Crystal & Space group & Case & experiment & Theory & Result \\
\hline
CuAu-I ordered InGaAs₂ & - & +0.75% biaxial strain parallel to (001) & - & GGA-PBE & lattice constant a 4.246 Å; lattice constant c 5.953 Å; density 5.174 g/cm³; mean distance to the nearest neighbour 2.562 Å; shortest distance from Ga to its first shell of neighbours 2.529 Å; longest distance from Ga to its first shell of neighbours 2.529 Å \\
Zr₂FeBiTe₂ & P4̄m2 & +1.5% biaxial strain parallel to (001) & - & GGA-PBEsol & lattice constant a 3.998 Å; lattice constant c 8.460 Å; density 8.629 g/cm³; mean distance to the nearest neighbour 2.928 Å; shortest distance from Te to its first shell of neighbours 2.982 Å; longest distance from Te to its first shell of neighbours 3.100 Å \\
Co3GeSnS2 & R-3m & no spin & - & GGA-PBEsol & lattice constant a 5.110 Å; lattice constant c 12.99 Å; density 7.334 g/cm³; mean distance to the nearest neighbour 2.270 Å \\
Mo₄S₂Se₃Te₃ & Pm & +0.75% [100] uniaxial strain & - & PBE+D3(BJ) & lattice constant a 5.993 Å; lattice constant b 3.296 Å; lattice constant c 12.75 Å; density 7.048 g/cm³; mean distance to the nearest neighbour 2.557 Å; shortest distance from Se to its first shell of neighbours 2.514 Å \\
Pb₃SnS₂Se₂ & Pmmm & -3% [100] uniaxial strain & - & GGA-PBE & lattice constant a 4.175 Å; lattice constant b 6.078 Å; lattice constant c 8.761 Å; density 7.189 g/cm³; mean distance to the nearest neighbour 3.010 Å; shortest distance from Pb to its first shell of neighbours 3.018 Å \\
SrCa2F6 & P-3m1 & -2.4% biaxial strain in the (0001) plane & - & GGA-PBEsol & lattice constant a 3.827 Å; lattice constant c 9.797 Å; density 3.766 g/cm³; mean distance to the nearest neighbour 2.360 Å; shortest distance from F to its first shell of neighbours 2.344 Å; longest distance from F to its first shell of neighbours 2.726 Å \\
fcc Co & - & nonmagnetic calculation & Co (fcc, Fm-3m): a = 3.54 Å (300 K); Co (α (cubic), Fm-3m): density 8.789 g/cm³ & GGA-PBE & lattice constant a 3.450 Å; density 9.536 g/cm³; mean distance to the nearest neighbour 2.439 Å \\
MnRh & Pm3̄m & - & a = 3.044 Å (β, CsCl type) & DFT-LDA & lattice constant a 2.954 Å; density 10.17 g/cm³; mean distance to the nearest neighbour 2.558 Å \\
Na2Cr2O3F2 & C2/m & - & - & PBE+U & lattice constant a 10.92 Å; lattice constant b 7.784 Å; lattice constant c 5.965 Å; β of the conventional cell 111.6 ° \\
InGa3As4 & Cm & +0.8% biaxial strain in the (100) plane & - & GGA-PBE & lattice constant a 15.39 Å; lattice constant b 4.172 Å; lattice constant c 7.230 Å; density 5.049 g/cm³; mean distance to the nearest neighbour 2.526 Å; shortest distance from As to its first shell of neighbours 2.490 Å \\
ZrTa₂Si₆ & C222 & - & - & r²SCAN & lattice constant a 4.869 Å; lattice constant b 8.363 Å; lattice constant c 6.661 Å; density 7.612 g/cm³; mean distance to the nearest neighbour 2.588 Å; shortest distance from Zr to its first shell of neighbours 2.672 Å \\
CoPd & P3m1 & +1.2% [0001] uniaxial strain & - & GGA-PBE & lattice constant a 2.682 Å; lattice constant c 12.96 Å; density 10.20 g/cm³; mean distance to the nearest neighbour 2.575 Å; shortest distance from Co to its first shell of neighbours 2.438 Å; longest distance from Co to its first shell of neighbours 2.682 Å \\
Co₃Pt₂Pd & P4/mmm & -0.8% [110] uniaxial strain & - & GGA-PBEsol & lattice constant a 2.644 Å; lattice constant c 11.00 Å; density 14.54 g/cm³; mean distance to the nearest neighbour 2.608 Å; shortest distance from Co to its first shell of neighbours 2.606 Å; longest distance from Co to its first shell of neighbours 2.644 Å \\
Ta2VO6 & P42/mnm & - & a = 4.758, c = 9.159 Å (trirutile) & PBE+U & lattice constant a 4.839 Å; lattice constant c 9.242 Å \\
3C-GeC & - & - & - & r²SCAN & lattice constant a 4.571 Å; density 5.886 g/cm³; mean distance to the nearest neighbour 1.979 Å \\
ZrTi₃Si₈ & C222 & +0.5% biaxial strain parallel to (001) & - & GGA-PBE & lattice constant a 8.435 Å; lattice constant b 8.723 Å; lattice constant c 4.874 Å; density 4.255 g/cm³; mean distance to the nearest neighbour 2.568 Å; shortest distance from Ti to its first shell of neighbours 2.555 Å \\
AsI₃ & R3̄ & at p = 2 GPa & AsI3 (DO5, R-3) at ambient pressure: a = 7.19, c = 21.38 Å; AsI3 (hexagonal, R-3) at ambient pressure: density 4.73 g/cm³ (298 K) & r²SCAN+D3(BJ) & lattice constant a 6.944 Å; lattice constant c 19.43 Å; density 5.595 g/cm³; mean distance to the nearest neighbour 2.778 Å; shortest distance from As to its first shell of neighbours 2.778 Å; change in volume -12.35 % \\
Bi₄SeS & P3̄m1 & - & - & rev-vdW-DF2 & lattice constant a 4.173 Å; lattice constant c 23.94 Å; density 8.711 g/cm³; mean distance to the nearest neighbour 2.991 Å \\
2H-SiC & P63mc & +3% biaxial strain in the (0001) plane & unstrained SiC (2H (wurtzite), P63mc): a = 3.08, c = 5.05 Å; unstrained SiC (2H wurtzite, P63mc): density 3.2 g/cm³ (single crystal, X-ray density, X-ray diffraction) & GGA-PBE & lattice constant a 3.183 Å; lattice constant c 5.046 Å; density 3.007 g/cm³; mean distance to the nearest neighbour 1.912 Å; shortest distance from Si to its first shell of neighbours 1.912 Å; longest distance from Si to its first shell of neighbours 1.937 Å \\
Ca₂FeO₃Cl & - & ultrathin sheet & - & GGA-PBE & lattice constant a 3.808 Å; mean distance to the nearest neighbour 2.195 Å; height between the outermost atoms 11.91 Å; shortest distance from Fe to its first shell of neighbours 1.929 Å; longest distance from Fe to its first shell of neighbours 1.929 Å \\
NaSbHf₂O₆ & I4̄2m & - & - & GGA-PBEsol & lattice constant a 5.579 Å; lattice constant c 8.203 Å; density 7.775 g/cm³; mean distance to the nearest neighbour 2.143 Å \\
NbW₃S₃Se₅ & Cm & -0.5% [001] uniaxial strain & - & PBE+D3(BJ) & lattice constant a 25.59 Å; lattice constant b 3.271 Å; lattice constant c 5.628 Å; density 8.193 g/cm³; mean distance to the nearest neighbour 2.468 Å; shortest distance from S to its first shell of neighbours 2.408 Å \\
ferroelectric NaNO₂ & - & -3.6% biaxial strain parallel to (100) & NaNO2 (Imm2): a = 3.518, b = 5.382, c = 5.535 Å (120 K, on the paper's own axes); unstrained NaNO2 (orthorhombic, Imm2): density 2.17 g/cm³ (273 K) & GGA-PBEsol & lattice constant a 3.695 Å; lattice constant b 5.223 Å; lattice constant c 5.321 Å; density 2.231 g/cm³; mean distance to the nearest neighbour 1.559 Å; shortest distance from O to its first shell of neighbours 1.266 Å \\
SnGeSSe & - & sheet & - & DFT-LDA & lattice constant a 3.902 Å; lattice constant b 4.255 Å; mean distance to the nearest neighbour 2.520 Å; height between the outermost atoms 2.642 Å \\